Compound	Space group	Functional	Result	experiment
BiMoI4Br2	#5	r2SCAN+rVV10	density 4.09 g/cm³; cohesive energy 2.66 eV/atom	-
Lu2Cd	#194	r2SCAN	shear modulus 35.5 GPa; Young's modulus 89 GPa	-
Cs4CuHgO4	#15	r2SCAN+rVV10	volume 26.8 Å³ per atom	-
K2NaInAs2	Ibam	PBEsol	share of the positive part of the expansion at 300 K that modes with a negative Grüneisen parameter cancel, by PBEsol 0.0 %	-
LiIn	Fd-3m	r2SCAN	energy of formation -0.36 eV per atom	-
NaScW2O8	#3	r2SCAN	net moment 0.00 μB per atom	-
ScTiRh2	I4/mmm	r2SCAN	density 7.94 g/cm³; energy above competing phases 45 meV/atom; cohesive energy 5.80 eV/atom; states at Fermi level 0.74 per eV per atom	-
iron(III) fluoride (FeF3)	#221	r2SCAN+U	volume 14.3 Å³ per atom	FeF3 (R-3c): volume = 12.98 Å³/atom (diffraction)